Compound; Space group; Case; Method; Remark; Result; experimental value
titanium; P6/mmm, No. 191; -; EAM (force field); -; lowest optical-branch frequency at the BZ center (negative for an imaginary mode) -91.59 cm^-1; -
rock-salt cesium fluoride; -; at 2 GPa; PET-MAD-S 1.6+D3(BJ) (machine-learned potential); -; V/N 25 Å3/atom; CsF (Fm-3m) at ambient pressure: volume 27.11 Å³/atom (diffraction)
rorisite (CaFCl); P4/nmm; +1.5% biaxial strain in the (001) plane; LDA; doubtful; orientationally averaged effective hole mass (harmonic average) 1.468 m0; -
zinc aluminate spinel; Fd-3m, No. 227; -; rigid-ion Morse (force field); -; "isotropic shear modulus μ (Hill approximation) 87.28 GPa; Young's modulus E in the Hill approximation 232.2 GPa; elastic stiffness constant C11 293.0 GPa; elastic stiffness constant C12 194.7 GPa; elastic stiffness constant C44 128.2 GPa; VRH Poisson's ratio 0.330"; shear modulus 95.1 GPa (gahnite, Voigt-Reuss-Hill average, Brillouin scattering), Young's modulus 242 GPa (spinel, ceramic, fully dense), C11 295 GPa (spinel, single crystal, 298 K, Brillouin scattering), C12 163 GPa (spinel, single crystal, 298 K, Brillouin scattering), C44 139 GPa (spinel, single crystal, 298 K, Brillouin scattering)
lithium zirconium nitride; P-3m1, No. 164; +1.6% biaxial strain in the (0001) plane; LDA; -; "orientationally averaged effective hole mass (harmonic average) 0.488 m0; ΔE vs. the undeformed cell 5.913 meV atom⁻¹; ⟨σ_∥⟩ (tension positive) 6.388 GPa"; -
indium phosphide; -; at 3 GPa; r2SCAN; -; theoretical lowest direct bandgap 1.272 eV; InP (F-43m) at ambient pressure: band gap 1.35 eV (300 K)
Nb2VB6; R-3m; -; PBEsol; -; V/N 9 Å3/atom; -
zinc selenide; -; at 1 GPa; PBEsol; without LO-TO splitting; highest optical phonon frequency at Γ 215 cm^-1; ZnSe (zincblende, F-43m) at ambient pressure: highest zone-centre phonon 207 cm⁻¹ (Raman scattering)
nickel monoboride; Cmcm, No. 63; -2.4% biaxial strain in the (100) plane, other dimensions held; WC; -; "D(E) averaged from about 0.2 eV below to about 0.2 eV above E_F 0.269 states/eV per atom; Fermi velocity averaged over the Fermi surface 4.606 10⁵ m/s"; -
double perovskite cesium silver indium bromide; -; -; PBEsol; -; "isotropic aggregate V_P 2.963 km/s; S-wave velocity of the polycrystalline material 1.488 km/s; elastic Debye temperature θ_D 155.7 K"; -
rock-salt strontium sulfide; Fm-3m, No. 225; at 1 GPa; PBE; -; theoretical lowest direct bandgap 2.863 eV; SrS (NaCl type, Fm-3m) at ambient pressure: smallest direct gap 4.83 eV (single crystal, 2 K, direct gap at X point)
Hf2Ge; I4/mcm, No. 140; -; PBEsol; -; "crystal density 12.70 g/cm3; mean nearest-neighbor separation 2.741 Å; lattice parameter a 6.549 Å; c lattice constant 5.241 Å; average distance from the Ge site to its 10 nearest neighbors 2.765 Å"; a = 6.595 Å (polycrystal, powder X-ray diffraction)
CaGaO; P4/nmm, No. 129; -; BLYP; doubtful: it relaxed to a cell whose proportions differ from the given one's by over 8%; D(E) averaged from about 0.2 eV below to about 0.2 eV above E_F 0.186 states/eV per atom; -
Na3Li3Sb2; P-6m2, No. 187; -; PBEsol; -; V/N 24 Å3/atom; -
rock-salt calcium sulfide; Fm-3m, No. 225; +2.4% uniaxial strain along [001], other dimensions held; HSE06@PBE; -; theoretical bandgap 3.6 eV; unstrained CaS (Fm-3m): band gap 4.4 eV (indirect)
B2 CoAl; Pm-3m; -; r2SCAN; -; "total EPC strength λ 0.056; mean free path of electrons at 300 K 86.05 nm"; -
Al2PSb; P-4m2; +2% uniaxial strain along [100], other dimensions held; PBE+D3(BJ); -; theoretical bandgap 0.5 eV; -
Ba2RuTaO6; Fm-3m, No. 225; -; r2SCAN; -; net magnetic moment μ 0.1 μB/atom; -
chalcopyrite lithium indium telluride; -; -; PET-OMAD-S (machine-learned potential); -; "elastic stiffness constant C44 16.00 GPa; VRH Poisson's ratio 0.307; isotropic aggregate V_P 2.974 km/s; S-wave velocity of the polycrystalline material 1.571 km/s; elastic Debye temperature θ_D 164.0 K"; -
Ti2CS MAX phase; -; at 10 GPa; vdW-DF-cx; -; D(E) averaged from about 0.2 eV below to about 0.2 eV above E_F 0.233 states/eV per atom; -
rock-salt rubidium chloride; -; at 1 GPa; HSE06@PBE; -; theoretical bandgap 6.5 eV; RbCl (rock salt, Fm-3m) at ambient pressure: band gap 8.5 eV (mostly low-temperature values)
rhodium aluminide; P3m1, No. 156; -; PBE; -; "D(E) averaged from about 0.2 eV below to about 0.2 eV above E_F 0.728 states/eV per atom; Fermi velocity averaged over the Fermi surface 4.571 10⁵ m/s"; -
Ca4SO3; Pm-3m, No. 221; -; PBE; -; CBM effective mass 0.52 m0; -
GeSi3; P3m1, No. 156; -0.5% uniaxial strain along [0001]; Tersoff (force field); -; "ΔE vs. the undeformed cell 0.268 meV atom⁻¹; applied uniaxial stress (σ > 0 for tension) -0.831 GPa"; -